We ran PBEsol on neutral interstitial In ($\mathrm{In_{i}}$) in TlIn$_{4}$I$_{5}$ (#71) (30-atom cell) (remark: doubtful: the cells may differ in a second way, such as a distortion that only some of them made, so their differences needn't come from the stated change) and found that its calculated largest eigenvalue gap in the neighborhood of the Fermi level is 1.113 eV and its calculated highest occupied to lowest unoccupied eigenvalue gap is 0.000 eV.
We ran sX-LDA on Cs$_{2}$K$_{2}$ZnSb$_{2}$ (#166) and found that its calculated largest eigenvalue gap in the neighborhood of the Fermi level is 1.032 eV and its calculated highest occupied to lowest unoccupied eigenvalue gap is 1.032 eV.
We ran HSE06 on a P-for-Se substitution ($\mathrm{P_{Se}}$) in BaAg$_{2}$SnS$_{2}$Se$_{2}$ (#5) (1 in 8) and found that its calculated largest eigenvalue gap in the neighborhood of the Fermi level is 1.008 eV and its calculated highest occupied to lowest unoccupied eigenvalue gap is 0.000 eV.
When a neutral vacancy on the Br sublattice ($\mathrm{V_{Br}}$) in CsSrBiBr$_{6}$ (#149) (27-atom cell) is calculated with HSE06, the calculated largest eigenvalue gap in the neighborhood of the Fermi level is 1.910 eV, the calculated highest occupied to lowest unoccupied eigenvalue gap is 1.802 eV, the total magnetic moment per cell is 1 Bohr magnetons and the maximum atom-resolved spin moment is 0.439 Bohr magnetons.
We ran LAK on a neutral Cd interstitial in MgCdSSe (Cm) (36-atom cell) and found that its calculated largest eigenvalue gap in the neighborhood of the Fermi level is 1.606 eV and its calculated highest occupied to lowest unoccupied eigenvalue gap is 1.044 eV.
We ran DD-r²SCANH on a Pb-for-Bi substitution ($\mathrm{Pb_{Bi}}$) (site 2 of 2) in CsBi$_{2}$Br$_{7}$ (#2) (1 in 8) and found that its calculated largest eigenvalue gap in the neighborhood of the Fermi level is 2.816 eV, its calculated highest occupied to lowest unoccupied eigenvalue gap is 1.534 eV, its total magnetic moment per cell is 1 Bohr magnetons and its maximum atom-resolved spin moment is 0.197 Bohr magnetons.
When a Ta-for-Th substitution ($\mathrm{Ta_{Th}}$) in Rb$_{2}$Li$_{2}$ThO$_{4}$ (#12) (25% Ta) is calculated with DSH (remark: doubtful), the calculated largest eigenvalue gap in the neighborhood of the Fermi level is 4.826 eV, the calculated highest occupied to lowest unoccupied eigenvalue gap is 1.533 eV and the total magnetic moment per cell is 1 Bohr magnetons.
When a neutral vacancy on the Sc sublattice ($\mathrm{V_{Sc}}$) in Sr$_{3}$Sc$_{2}$Cu$_{2}$O$_{5}$Se$_{2}$ (#139) (28-atom cell) is calculated with B3PW91 (remark: doubtful: the moment doesn't fit the electron count, so bands are partly filled on this k-mesh), the calculated largest eigenvalue gap in the neighborhood of the Fermi level is 2.551 eV, the calculated highest occupied to lowest unoccupied eigenvalue gap is 0.000 eV, the total magnetic moment per cell is 1.5 Bohr magnetons and the maximum atom-resolved spin moment is 0.424 Bohr magnetons. Experimentally, undoped Sr3Sc2Cu2O5Se2 (I4/mmm) has a band gap of 2.9 eV.
We ran r²SCAN on Ga$_{7}$PAs$_{4}$Sb$_{2}$ (#5) and found that its calculated largest eigenvalue gap in the neighborhood of the Fermi level is 0.539 eV and its calculated highest occupied to lowest unoccupied eigenvalue gap is 0.539 eV.
We ran LDA on a neutral vacancy on the Rb sublattice ($\mathrm{V_{Rb}}$) in Rb$_{2}$TeAt$_{6}$ (#87) (36-atom cell) and found that its calculated largest eigenvalue gap in the neighborhood of the Fermi level is 1.074 eV and its calculated highest occupied to lowest unoccupied eigenvalue gap is 0.000 eV.
We ran r²SCAN+rVV10 on Mo substituting for Sc in rock-salt ScN (Fm-3m) (1 in 16) and found that its calculated largest eigenvalue gap in the neighborhood of the Fermi level is 0.253 eV and its calculated highest occupied to lowest unoccupied eigenvalue gap is 0.000 eV. When undoped ScN (Fm-3m) is measured, the band gap is 0.9 eV.
We ran vdW-DF3-opt1 on a Sb-on-Hf substitution in a sheet of HfTaS₂Se₂ (site fraction 1/6) and found that its calculated largest eigenvalue gap in the neighborhood of the Fermi level is 0.230 eV.
We ran GW (G₀W₀@r²SCAN) on Ge substituting for Sb in K2AuSb (Cmcm) (1 in 8) (remark: doubtful) and found that its calculated largest eigenvalue gap in the neighborhood of the Fermi level is 0.812 eV.
When Si substituting for P (site 5 of 7) in In7GaP7As (Pm) (1 in 14) is calculated with r²SCAN+SOC, the calculated largest eigenvalue gap in the neighborhood of the Fermi level is 0.571 eV and the calculated highest occupied to lowest unoccupied eigenvalue gap is 0.000 eV.
When a Sn-for-Ge substitution ($\mathrm{Sn_{Ge}}$) in Be$_{2}$Ge$_{2}$PAs$_{3}$ (#5) (1 in 8) is calculated with LC-ωPBE, the calculated largest eigenvalue gap in the neighborhood of the Fermi level is 5.716 eV and the calculated highest occupied to lowest unoccupied eigenvalue gap is 5.716 eV.
When an O-for-P substitution ($\mathrm{O_{P}}$) in In$_{5}$P$_{2}$AsSb$_{2}$ (#8) (1 in 6) is calculated with HSE06, the calculated largest eigenvalue gap in the neighborhood of the Fermi level is 0.290 eV and the calculated highest occupied to lowest unoccupied eigenvalue gap is 0.000 eV.
When Ti substituting for In in CaInO2Cl (C2/m) (1 in 6) is calculated with HSE06, the calculated largest eigenvalue gap in the neighborhood of the Fermi level is 4.169 eV and the calculated highest occupied to lowest unoccupied eigenvalue gap is 0.000 eV.
We ran HSE06 on a Zn-for-Ga substitution ($\mathrm{Zn_{Ga}}$) (site 1 of 2) in InCu$_{3}$Ga$_{4}$O$_{8}$ (#25) (1 in 8) and found that its calculated largest eigenvalue gap in the neighborhood of the Fermi level is 0.226 eV and its calculated highest occupied to lowest unoccupied eigenvalue gap is 0.000 eV.
We ran LC-ωPBE on an In-for-Ga substitution ($\mathrm{In_{Ga}}$) (site 1 of 3) in Ga$_{3}$Al$_{4}$P$_{6}$As (#8) (1 in 9) and found that its calculated largest eigenvalue gap in the neighborhood of the Fermi level is 6.493 eV and its calculated highest occupied to lowest unoccupied eigenvalue gap is 6.493 eV.
We ran HSE06 on a Cu-for-Mg substitution ($\mathrm{Cu_{Mg}}$) in MgAgCl$_{3}$ (#162) (1 in 6) (remark: doubtful) and found that its calculated largest eigenvalue gap in the neighborhood of the Fermi level is 2.322 eV.
When a Rh-for-Ni substitution ($\mathrm{Rh_{Ni}}$) in barium nickelate (#186) (1 in 6) is calculated with HISS (remark: doubtful: the cell isn't fully relaxed), the calculated largest eigenvalue gap in the neighborhood of the Fermi level is 2.970 eV, the calculated highest occupied to lowest unoccupied eigenvalue gap is 2.970 eV, the total magnetic moment per cell is 1 Bohr magnetons and the maximum atom-resolved spin moment is 0.678 Bohr magnetons.
We ran HSE06 on a neutral Tl antisite on the Rb site ($\mathrm{Tl_{Rb}}$) in Rb$_{2}$NaTlF$_{6}$ (#225) (40-atom cell) and found that its calculated largest eigenvalue gap in the neighborhood of the Fermi level is 5.102 eV and its calculated highest occupied to lowest unoccupied eigenvalue gap is 5.102 eV.
When Cd2SeTe (P3m1) is calculated with HSE06, the calculated largest eigenvalue gap in the neighborhood of the Fermi level is 1.044 eV and the calculated highest occupied to lowest unoccupied eigenvalue gap is 1.044 eV.
We ran HSE06 on In$_{2}$Al$_{3}$P$_{5}$ (#8) and found that its calculated largest eigenvalue gap in the neighborhood of the Fermi level is 2.227 eV and its calculated highest occupied to lowest unoccupied eigenvalue gap is 2.227 eV.
When a Cu-for-Ta substitution ($\mathrm{Cu_{Ta}}$) in B-tantalum(V) oxide (#15) (1 in 12) is calculated with HSE06, the calculated largest eigenvalue gap in the neighborhood of the Fermi level is 3.591 eV and the calculated highest occupied to lowest unoccupied eigenvalue gap is 0.644 eV. As measured, undoped Ta2O5 (phase not stated) has a band gap of 4.0 eV.
We ran DD-RSH-CAM on K2NiF4-type C2S and found that its calculated largest eigenvalue gap in the neighborhood of the Fermi level is 8.169 eV and its calculated highest occupied to lowest unoccupied eigenvalue gap is 8.169 eV.
When ScAlTiO$_{5}$ (#36) is calculated with HSE06, the calculated largest eigenvalue gap in the neighborhood of the Fermi level is 5.032 eV and the calculated highest occupied to lowest unoccupied eigenvalue gap is 5.032 eV.
When an Au-for-Pb substitution ($\mathrm{Au_{Pb}}$) (site 4 of 7) in Pb$_{7}$S$_{3}$SeTe$_{3}$ (#8) (1 in 21) is calculated with HSE06, the calculated largest eigenvalue gap in the neighborhood of the Fermi level is 0.559 eV and the calculated highest occupied to lowest unoccupied eigenvalue gap is 0.000 eV.
We ran LDA on a Cl-for-Se substitution ($\mathrm{Cl_{Se}}$) in NbSeI$_{3}$ (#15) (1 in 8) (remark: doubtful) and found that its calculated largest eigenvalue gap in the neighborhood of the Fermi level is 0.233 eV.
We ran r²SCAN on a neutral vacancy on the Ti sublattice ($\mathrm{v_{Ti}}$) in TiVO$_{3}$ (#161) (40-atom cell) and found that its calculated largest eigenvalue gap in the neighborhood of the Fermi level is 0.220 eV and its calculated highest occupied to lowest unoccupied eigenvalue gap is 0.220 eV.
We ran PBEsol on B$_{3}$Sb$_{2}$As (#156) and found that its calculated largest eigenvalue gap in the neighborhood of the Fermi level is 0.610 eV and its calculated highest occupied to lowest unoccupied eigenvalue gap is 0.610 eV.
We ran PBEsol on a Bi-for-Te substitution ($\mathrm{Bi_{Te}}$) in CsLaTe$_{2}$ (#194) (25% Bi) and found that its calculated largest eigenvalue gap in the neighborhood of the Fermi level is 0.314 eV and its calculated highest occupied to lowest unoccupied eigenvalue gap is 0.000 eV.